Computed values

At the HSE03 level, monoclinic H4CoO2Cl2 in C2/m, #12 shows a largest atomic spin magnetic moment of 2.704 μ_B. Experiment gives it an ordered moment of 3.3 μB (for Co).
At the rev-vdW-DF2 level, trigonal CrPCl in P3m1, #156 (on the lattice of CrAsCl) shows a largest atomic spin magnetic moment of 2.230 μ_B.
According to PBE+U, monoclinic Gd2Fe14Zn3C2 in C2/m, #12 has a largest atomic spin magnetic moment of 7.020 μ_B.
According to DFT (r2SCAN), rhombohedral ordered MnS0.5Se0.5 in R-3m, #166 has a largest atomic spin magnetic moment of 4.345 μ_B.
At the HSEsol level, hexagonal TiReTe4 in P-6m2, #187 (at 3 GPa) shows a largest atomic spin magnetic moment of 0.700 μ_B.
According to DFT (r2SCAN), Sr2MnGe2O7 melilite has a largest atomic spin magnetic moment of 4.480 μ_B. As measured, Sr2MnGe2O7 (P-421m) has an ordered moment of 3.99 μB (for Mn, 2.5 K, neutron powder diffraction).
At the DFT (PBE) level, cubic CuAlCr4S8 in F-43m, #216 (-0.5% biaxial strain in the (111) plane) shows a largest atomic spin magnetic moment of 2.896 μ_B, a strain energy of 0.537 meV per atom and an average in-plane stress (σ_xx + σ_yy)/2 (tensile > 0) of -0.874 GPa. Measurements on unstrained CuAlCr4S8 (F-43m) find an ordered moment of 2.2 μB (for Cr, 2 K, powder neutron diffraction).
According to DFT (PBE), monoclinic LuFe2O4 in C2/m, #12 (+2% biaxial strain in the (001) plane) has a largest atomic spin magnetic moment of 3.600 μ_B and an average in-plane stress (σ_xx + σ_yy)/2 (tensile > 0) of 3.880 GPa.
According to DFT (PBEsol), AgScV2O6 in P4/mmm (remark: doubtful) has a largest atomic spin magnetic moment of 0.732 μ_B.
At the PBE+U level, monoclinic Na2CoO2 in C2/c, #15 shows a largest atomic spin magnetic moment of 2.620 μ_B.
According to SCAN, orthorhombic TiVO4 in Pmn2_1, #31 has a largest atomic spin magnetic moment of 0.932 μ_B.
At the DFT (LDA) level, monoclinic Mg5CuO6 in Cm, #8 shows a largest atomic spin magnetic moment of 0.551 μ_B.
According to DFT (LDA), trigonal VSnS4 in P3m1, #156 has a largest atomic spin magnetic moment of 1.263 μ_B.
According to DFT (LDA), InVP2Cl2 in Pm (-0.5% biaxial strain in the (100) plane) has a largest atomic spin magnetic moment of 2.090 μ_B.
At the hybrid DFT (HSE06) level, hexagonal MnTe in P6_3/mmc, #194 (at 4 GPa) shows a largest atomic spin magnetic moment of 4.153 μ_B. In the lab, MnTe (P63/mmc) shows an ordered moment of 4.62 μB (for Mn, at 2 K, by neutron diffraction, on a single crystal).
According to revTPSS, spinel HgCr2S4 has a largest atomic spin magnetic moment of 2.964 μ_B. Measurements on it find an ordered moment of 2.7 μB (for Cr, 1.5 K, neutron powder diffraction).